With PBEsol, we obtain for ScInAl₂O₆ (R3, rhombohedral) (-2% biaxial strain in the (11-20) plane) a lattice constant c of 13.00 Å, a density of 5.293 g/cm³, a mean distance to the nearest neighbour of 1.907 Å, a shortest distance from Sc to its first shell of neighbours of 2.033 Å, a longest distance from Sc to its first shell of neighbours of 2.211 Å and a strain normal to the (11-20) plane of 1.407 %.
Calculations on Pb₂F₃Cl (R3m, rhombohedral) with PBE yield an electron effective mass of 0.83 electron masses.
Calculations on WIrO₆ (P4/mmm, tetragonal) with PBE yield a lattice constant a of 5.366 Å, a lattice constant c of 3.790 Å, a density of 7.183 g/cm³, a mean distance to the nearest neighbour of 1.895 Å, a shortest distance from Ir to its first shell of neighbours of 1.895 Å and a longest distance from Ir to its first shell of neighbours of 1.896 Å.
With PBEsol, we obtain for PtNi3GeSi3 (Pm) a density of states within about 0.2 eV of the Fermi level of 0.331 states/eV per atom.
Calculations on Co3Ti2Si4 (P-3m1) with PBE (remark: doubtful: it includes the strain energy of another functional's geometry) yield a formation energy of -0.4 eV per atom.
Calculations on Cd₂ZnSSe₂ (Cm, monoclinic) with r2SCAN yield a volume of 26 Å³ per atom.
Calculations on WMoTeSe3 (P1) (+1% uniaxial strain along [001]) with optB88-vdW yield a hole mass (harmonic mean over directions) of 1.029 m_e.
Calculations on Ag₂Tl₂AsCl (Pmn2₁, orthorhombic) (-2% uniaxial strain along [001]) with RPBE yield a density of states within about 0.4 eV of the Fermi level of 0.127 states/eV per atom.
With r2SCAN, we obtain for SnGeSi₄ (Cm, monoclinic) a lattice constant a of 11.13 Å, a lattice constant b of 3.983 Å, a lattice constant c of 13.26 Å, a density of 3.433 g/cm³, a mean distance to the nearest neighbour of 2.396 Å and a β of the conventional cell of 91.60 °.
Calculations on CdZn₃Se₄ (P3m1, trigonal) with PBEsol yield a computed smallest direct gap of 0.799 eV. In the lab, CdZn3Se4 (alloy, F-43m) shows a band gap of 2.46 eV (film, 15 K, photoluminescence).
With r2SCAN+D3(BJ), we obtain for NbW₃S₇Se (P3m1, trigonal) (+0.8% uniaxial strain along [11-20]) a mean transverse strain of -0.154 %.
With PET-OMAD-S (machine-learned potential), we obtain for InGaN₂ (P3m1, trigonal) (+0.75% biaxial strain in the (0001) plane) a lowest optical phonon at the zone centre (negative if imaginary) of 101.3 cm⁻¹.
Calculations on HfNF (F4̄3m, cubic) with r2SCAN yield a volume of 11 Å³ per atom.
With Stillinger-Weber (force field), we obtain for Zn₂STe (R3m, rhombohedral) (+2.25% uniaxial strain along [0001]) a lowest optical phonon at the zone centre (negative if imaginary) of 84.56 cm⁻¹.
Calculations on rocksalt NbC with SevenNet-l3i5 (machine-learned potential) yield a bulk modulus of 297 GPa. Experimentally, NbC (Fm-3m) has a bulk modulus of 311 GPa (NaCl type).
Calculations on hexagonal BN (+1.2% biaxial strain in the (0001) plane) with rev-vdW-DF2 yield an energy relative to the unstrained cell of 8.198 meV/atom and a mean in-plane stress, positive in tension of 12.23 GPa.